First-principles data

- Mo2Ti5C3N4 (space group Cm): MACE-MPA-0 (machine-learned potential) (remark: without LO-TO splitting) highest-frequency Γ mode without LO–TO splitting 637 cm-1
- Ni2Pd2GeSi3 (space group Pm): PET-OMat-S (machine-learned potential) (remark: without LO-TO splitting) highest-frequency Γ mode without LO–TO splitting 362 cm-1
- cesium potassium iodide (CsKI2) (space group P-3m1): PBE (remark: without LO-TO splitting) highest-frequency Γ mode without LO–TO splitting 105 cm-1
- BN (space group Fmm2), -2% uniaxial strain along [010]: GFN1-xTB (tight binding) (remark: without LO-TO splitting) highest-frequency Γ mode without LO–TO splitting 1255 cm-1 [expt.: unstrained BN (hexagonal, AA' stacking, P63/mmc): highest zone-centre phonon 1366 cm⁻¹ (Raman spectroscopy)]
- titanium oxide (TiO2) (space group Fm-3m), on the lattice of ZrO2: PET-MAD-S 1.6 (machine-learned potential) (remark: without LO-TO splitting) highest-frequency Γ mode without LO–TO splitting 452 cm-1 [expt.: unstrained TiO2 (rutile, P42/mnm): highest zone-centre phonon 826 cm⁻¹ (Raman-active B2g mode)]
- magnesium zinc oxide (MgZnO2) (space group P3m1): PBEsol (remark: without LO-TO splitting) highest-frequency Γ mode without LO–TO splitting 535 cm-1
- zinc-blende GaP (space group F-43m), +2% uniaxial strain along [110]: PBE+D3 (remark: without LO-TO splitting) highest-frequency Γ mode without LO–TO splitting 350 cm-1 [expt.: unstrained GaP (zinc blende, F-43m): highest zone-centre phonon 367.3 cm⁻¹ (300 K, Raman scattering)]
- MgI2, sheet: AM05 (remark: without LO-TO splitting) highest-frequency Γ mode without LO–TO splitting 296 cm-1
- Hg2STe (space group R3m): LDA (remark: without LO-TO splitting) highest-frequency Γ mode without LO–TO splitting 251 cm-1
- LaNbO4 (space group P-4m2): PBE (remark: without LO-TO splitting) highest-frequency Γ mode without LO–TO splitting 612 cm-1 [expt.: LaNbO4 (C2/c): highest zone-centre phonon 803 cm⁻¹ (at room temperature, by Raman spectroscopy, on a polycrystal)]
- B2 PdCu (space group Pm-3m), +2% biaxial strain in the (001) plane, other dimensions held: PBEsol (remark: without LO-TO splitting) highest-frequency Γ mode without LO–TO splitting 205 cm-1
- scandium indium nitride (Sc2InN3) (space group P-3m1): PBE (remark: without LO-TO splitting) highest-frequency Γ mode without LO–TO splitting 601 cm-1
- AlGa2PAs2 (space group P3m1), -1.2% uniaxial strain along [0001]: PBE (remark: without LO-TO splitting) highest-frequency Γ mode without LO–TO splitting 423 cm-1
- ε-MoO3, +0.8% uniaxial strain along [010]: r2SCAN+rVV10 (remark: without LO-TO splitting) highest-frequency Γ mode without LO–TO splitting 1047 cm-1 [expt.: unstrained MoO3 (orthorhombic alpha, Pnma): highest zone-centre phonon 996 cm⁻¹ (300 K, micro-Raman)]
- silver scandium aluminum oxide (Ag2ScAlO4) (space group P-3m1): r²SCAN (remark: without LO-TO splitting) highest-frequency Γ mode without LO–TO splitting 730 cm-1
- Y2ScAlN4 (space group P4mm): PBEsol (remark: without LO-TO splitting) highest-frequency Γ mode without LO–TO splitting 786 cm-1
- tantalum niobium molybdenum phosphide (TaNbMoP3) (space group Amm2): PET-MAD-S 1.6 (machine-learned potential) (remark: without LO-TO splitting) highest-frequency Γ mode without LO–TO splitting 412 cm-1
- rutile WO2 (space group P42/mnm): PBE (remark: without LO-TO splitting) highest-frequency Γ mode without LO–TO splitting 700 cm-1
- AlFe6SbN2 (space group Fm-3m): PET-OMat-S (machine-learned potential) (remark: without LO-TO splitting) highest-frequency Γ mode without LO–TO splitting 660 cm-1
- Ag3Cu2In (space group P-6m2): PW91 (remark: without LO-TO splitting) highest-frequency Γ mode without LO–TO splitting 208 cm-1
- TiTaRu2 intermetallic (space group P4/mmm): MACE-MPA-0 (machine-learned potential) (remark: without LO-TO splitting) highest-frequency Γ mode without LO–TO splitting 269 cm-1
- Sb2AlAs3 (space group I-4m2): PET-OMAD-S (machine-learned potential) (remark: without LO-TO splitting) highest-frequency Γ mode without LO–TO splitting 330 cm-1
- tantalum antimonide (TaSb) (space group P6_3/mmc): PET-OMat-S (machine-learned potential) (remark: without LO-TO splitting) highest-frequency Γ mode without LO–TO splitting 169 cm-1
- zirconium hafnium sulfide (ZrHfS4) (space group P-4m2): PBE (remark: without LO-TO splitting) highest-frequency Γ mode without LO–TO splitting 368 cm-1